calcium hexafluoroplatinate (CaPtF$_6$) (C2/m) was studied in r2SCAN, where its energy above hull equals 10 meV/atom, its cohesive energy equals 4.21 eV/atom, its density equals 4.44 g/cm³ and its formation energy with spin-orbit coupling equals -2.598 eV/atom. Experiment gives CaPtF6 (LiSbF6 type, R-3) a density of 4.86 g/cm³ (powder). ordered K$_{0.5}$Li$_{0.5}$TlCl$_4$ (I$\bar{4}$) was studied in r2SCAN+rVV10 shifted to the HSE06 gap, where its onset of direct absorption at 1 per μm equals 3.37 eV, its computed onset above band gap equals 0.02 eV, its onset of direct absorption at 10 per μm equals 3.80 eV, its direct absorption at 589 nm equals 0.00 per μm and its efficiency of an ideal solar cell 0.5 μm thick by direct absorption equals 1.9 %. Within r2SCAN, Ni$_4$Sc$_3$B$_4$C$_3$ (I4/mmm) is found to have a nearest neighbours (B–C) of 1.48 Å, a nearest neighbours (Ni–B) of 2.04 Å and a nearest neighbours (Sc–C) of 2.22 Å. Within r2SCAN, InAu (P6$_3$/mmc) is found to have a plasma frequency of 7.94 eV, a rms Fermi velocity of 11.6 ×10⁵ m/s, a resistivity times mean free path of 9.40 ×10⁻¹⁶ Ω m², a lowest plasma frequency of 7.73 eV, a highest plasma frequency of 8.04 eV and a resistivity times mean free path along best axis of 9.21 ×10⁻¹⁶ Ω m². Cr$_2$SrBa$_2$O$_8$ (P1) was studied in r2SCAN+U shifted to the HSE06 gap, where its refractive index at 589 nm (at 17° from b) equals 2.10, its refractive index at 589 nm (at 14° from a) equals 2.19 and its refractive index at 589 nm (nearly perpendicular to the ab plane) equals 2.25. Within r2SCAN, Ga$_2$PtHf (Cmcm) is found to have a quadrupole coupling size (Ga) of 10.8 MHz and a highest NQR line (Ga) of 5.54 MHz. Within r2SCAN, Hf4TiRh5 (P4/mmm) is found to have a nearest neighbours (Ti–Rh) of 2.70 Å and a nearest neighbours (Hf–Rh) of 2.80 Å. tetragonal spinel copper chromite was studied in r2SCAN+U, where its bulk modulus equals 188 GPa. Measurements on it find a bulk modulus of 152 GPa (powder, 300 K, diamond-cell X-ray diffraction in helium).